First-principles data

## monoclinic AgInP<sub>2</sub>O<sub>7</sub> (P2<sub>1</sub>/c)
r2SCAN results
total magnetic moment per atom: 0.00 μ_B/atom

## rhombohedral Nb<sub>3</sub>Sn<sub>2</sub>C<sub>2</sub> (R-3m)
r2SCAN results
mass density: 8.20 g/cc
energy relative to competing phases: 92 meV/atom
cohesive energy: 6.26 eV per atom
electronic density of states at the Fermi level N(E<sub>F</sub>): 0.51 per eV per atom

## monoclinic HfTi<sub>2</sub>TaNbC<sub>4</sub>N (Cm)
r2SCAN results
mass density: 9.27 g/cc
cohesive energy: 7.60 eV per atom
electronic density of states at the Fermi level N(E<sub>F</sub>): 0.279 per eV per atom

## rhombohedral SrCaNCl (R3m)
r2SCAN+rVV10 results
mass density: 3.57 g/cc
energy relative to competing phases: 17 meV/atom
cohesive energy: 4.37 eV per atom

## hexagonal TaIrGe (P-62m)
r2SCAN results
mass density: 15.91 g/cc
energy relative to competing phases: 304 meV/atom
cohesive energy: 6.69 eV per atom
electronic density of states at the Fermi level N(E<sub>F</sub>): 0.78 per eV per atom

## cubic AgIn<sub>5</sub>Se<sub>8</sub> (F-43m)
HSE06 results
computed E<sub>g</sub> (direct): 0.29 eV
computed fundamental gap including spin–orbit effects: 0.11 eV
experiment: AgIn5Se8 (P-42m): band gap = 1.1 eV (polycrystal, UV-vis absorption edge)

## orthorhombic Mn<sub>5</sub>Rh<sub>4</sub>Au<sub>4</sub>Si (Cmmm)
r2SCAN results
formation energy from the elements: -0.47 eV per atom

## triclinic Li<sub>20</sub>Sr<sub>10</sub>GeSi<sub>8</sub>O<sub>36</sub>(O<sub>2</sub>)<sub>2</sub> (1-11) surface (P1)
r2SCAN results
surface energy per unit area: 0.94 J m-2